rVV10 run on PF3 in Ama2, under 1 GPa finished: lowest optical phonon at the zone centre (negative if imaginary) = 62.18 cm⁻¹
PBEsol run on K3AlP2 in Ibam, +0.8% equibiaxial strain in (001) (remark: without LO-TO splitting) finished: top optical phonon = 370 cm-1
MACE-MPA-0 (machine-learned potential) run on CdPb5S2Se4 in P1 (remark: without LO-TO splitting) finished: top optical phonon = 189 cm-1
r²SCAN run on Cs2Hg3Pb2S8 in P-1 finished: energy of formation = -0.53 eV/atom
evGW@r2SCAN run on Rb4HCl2Br in P2/m, -0.5% uniaxial strain parallel to [100] finished: theoretical smallest direct gap = 7.173 eV
PBEsol run on Mg2PdO4 in Cmmm (remark: without LO-TO splitting) finished: top optical phonon = 598 cm-1
PET-OMAD-S (machine-learned potential) run on 4H hexagonal Ag, +2% equibiaxial strain in (0001) (remark: without LO-TO splitting) finished: top optical phonon = 178 cm-1
r²SCAN run on MgLuNO in Pmma (remark: without LO-TO splitting) finished: top optical phonon = 550 cm-1
PBEsol+D3(BJ) run on Ba3S2Te in P-3m1 finished: elastic constant C13 = 34.64 GPa, elastic constant C33 = 64.28 GPa, elastic constant C44 = 37.76 GPa, Poisson's ratio (Hill average) = 0.267, longitudinal speed of sound in a polycrystal = 3.957 km/s, transverse speed of sound in a polycrystal = 2.232 km/s
PBEsol on HSE06 bands + spin-orbit coupling run on BeSe in P-3m1 (remark: doubtful) finished: electron mobility at 300 K (mean over directions) = 143.7 cm²/(V s), electron mobility at 300 K (in the basal plane) = 197.0 cm²/(V s), electron mobility at 300 K (along c) = 37.15 cm²/(V s)
PBEsol run on BaPbSe2 in R-3m finished: lowest optical phonon at the zone centre (negative if imaginary) = 46.78 cm⁻¹, mean electronic relative permittivity = 8.742, long-wavelength refractive index (mean over directions) = 2.957
PBEsol run on B2NP in P-4m2, (001) in-plane biaxial strain of +2.4%, no out-of-plane cell relaxation finished: mean electron mass = 0.28 m_e
PBEsol run on NaTaN2 in R-3m, under 7.5 GPa finished: volume = 11.2 Å³/atom
r²SCAN run on Ni2PdS4 in Cmmm, under 6 GPa finished: density of states within about 0.2 eV of the Fermi level = 0.498 states/eV per atom
SG4 run on Ge2N2S in I4/mmm (remark: doubtful: the cell is unstable against strain in DFT) finished: elastic constant C11 = 128.4 GPa, elastic constant C12 = 223.7 GPa, elastic constant C13 = 35.04 GPa, elastic constant C33 = 317.0 GPa, elastic constant C44 = 26.75 GPa
optB88-vdW run on AlCoRhNi in Pmmm finished: net moment = 0.43 μB/atom
r²SCAN run on AgIn5 in P4/mmm finished: density = 7.761 g/cm³, mean distance to the nearest neighbour = 3.141 Å, lattice constant a = 3.268 Å, lattice constant c = 13.66 Å, mean distance from the In site to its 12 nearest neighbours = 3.286 Å
PBEsol run on InGaPoSe2 in Cc finished: density = 5.862 g/cm³, mean distance to the nearest neighbour = 2.516 Å, lattice constant a = 10.74 Å, lattice constant b = 10.71 Å, lattice constant c = 7.381 Å, β of the conventional cell = 132.6 °
PBEsol run on Nb2MoIr in Fm-3m finished: phonon-limited resistivity at 300 K = 55.4 μΩ cm
PBEsol+DMFT run on Hf3MoC4 in Cmmm finished: theoretical band gap = 0.00 eV
r2SCAN+SOC run on MnNi2 in Fd-3m (remark: not the ground state) finished: density of states within about 0.2 eV of the Fermi level = 0.739 states/eV per atom, largest spin moment on one atom = 3.956 μB, largest orbital moment on one atom, in size = 0.044 μB
r2SCAN+rVV10 run on LiMn3S4F2 in P-3m1, -1% uniaxial strain parallel to [11-20] finished: volume = 15.8 Å³/atom
r2SCAN+rVV10 run on PbSe in I4/mmm, under 2 GPa finished: volume = 29.1 Å³/atom; vs measured: PbSe (Fm-3m) at ambient pressure: volume 28.67 Å³/atom (298 K, diffraction)
r²SCAN run on WSnO4 in Pnna, +1.5% equibiaxial strain in (100) finished: lowest optical phonon at the zone centre (negative if imaginary) = -37.33 cm⁻¹
HSE06 run on NbCo5 in P-62m (remark: doubtful: the cell isn't fully relaxed) finished: theoretical band gap = 0.00 eV
MACE-MPA-0 (machine-learned potential) run on Zn8Sn3GeO16 in Cm finished: bulk modulus = 140 GPa
mBJ run on Ga2SeTe2 in Imm2 finished: hole mass (harmonic mean over directions) = 0.883 m_e
WC run on GdIr2Ga2 in I4/mmm, +2% uniaxial strain along [001] finished: net moment = 1.42 μB/atom
PBEsol run on MgCuP in P63mc finished: theoretical smallest direct gap = 0.497 eV
MACE-MPA-0 (machine-learned potential) run on Sc6Sn2O in P-3m1 (remark: without LO-TO splitting) finished: top optical phonon = 368 cm-1
r²SCAN run on Ga5Al2P4As3 in R3m finished: theoretical smallest direct gap = 1.625 eV
PBEsol run on BiSbGeO5 in Cm, +1.6% uniaxial strain parallel to [001] finished: static permittivity = 36.8